r2SCAN meta-GGA gives Mo8Ni in I4/mmm a volume of 15.2 A^3/atom.
HSE06 hybrid DFT gives A15 Nb3Pt in Pm-3n, #223 (-3% biaxial strain parallel to (110)) a volume of 16.6 A^3/atom. In the lab, unstrained Nb3Pt (Pm-3n) shows a volume of 17.16 Å³/atom (diffraction).
HSE06 hybrid DFT predicts that Li2HgBr4 in I-4, #82 has a volume of 30.1 A^3/atom.
r²SCAN+rVV10 predicts that C2BiO3 in C2/m, #12 has a volume of 13.5 A^3/atom.
MACE-MPA-0 (machine-learned potential) predicts that HfVCr2N2 in Amm2, #38 has a volume of 11.3 A^3/atom.
r2SCAN meta-GGA predicts that LuCo3CuC in P6/mmm, #191 (uniaxial strain ε = -0.8% along [0001]) has a volume of 11.6 A^3/atom.
HSEsol+SOC gives Rh3GaC in Pm-3m a volume of 12.5 A^3/atom.
SevenNet-l3i5 (machine-learned potential) predicts that SrCa5Ir2O12 in P1, #1 has a volume of 14.6 A^3/atom.
SG4 gives CdAl8 in I4/mmm, #139 a volume of 16.8 A^3/atom.
r2SCAN meta-GGA gives Ca4N2Se in Cmcm, #63 (under an applied pressure of 5 GPa) a volume of 18.6 A^3/atom.
SCAN gives WCo2Al3 in P4/mmm, #123 a volume of 12.4 A^3/atom.
DFT-LDA gives MnPt3Ni4 in P4/mmm, #123 (remark: not the ground state; doubtful: the cell isn't fully relaxed) a volume of 12.1 A^3/atom.
DFT (PBEsol) gives MoSi4C5 in R3m (-1% biaxial strain in the (0001) plane) a volume of 10.6 A^3/atom.
PET-OMat-S (machine-learned potential) predicts that EuAgAl3 in I4mm, #107 has a volume of 21.2 A^3/atom.
DFT (PBEsol) predicts that FeCoIn in P3m1 has a volume of 13.5 A^3/atom.
r²SCAN+rVV10 predicts that Al4GaN4As in I-4m2, #119 (uniaxial strain ε = +3% along [001]) has a volume of 12.5 A^3/atom.
HSE06 hybrid DFT predicts that Pd4CdAg2 in Immm, #71 has a volume of 16.3 A^3/atom.
DFT (PBEsol) predicts that Tl2CrFCl3 in Immm (remark: doubtful: it relaxed to a cell whose proportions differ from the given one's by over 8%) has a volume of 23.5 A^3/atom.
Stillinger-Weber (force field) predicts that Cd6S2SeTe3 in P3m1, #156 (-2.4% biaxial strain parallel to (10-10)) has a volume of 28.8 A^3/atom.
MACE-MPA-0 (machine-learned potential) predicts that RbK4AgAs2 in R-3m, #166 has a volume of 33.6 A^3/atom.
DFT-LDA gives MoP2 (molybdenum diphosphide) in Cmc2_1, #36 (under an applied pressure of 12 GPa) a volume of 13.5 A^3/atom.
DFT (PBEsol) predicts that CaH2 in P4/nmm has a volume of 11.7 A^3/atom. Experimentally, CaH2 (Pnma) has a volume of 11.98 Å³/atom (diffraction).
r2SCAN meta-GGA predicts that ZrIrSi in Pnma has a volume of 16.0 A^3/atom.
r2SCAN meta-GGA gives Ru4NiCu3Al8 in Amm2, #38 (-0.5% biaxial strain parallel to (010)) a volume of 12.9 A^3/atom.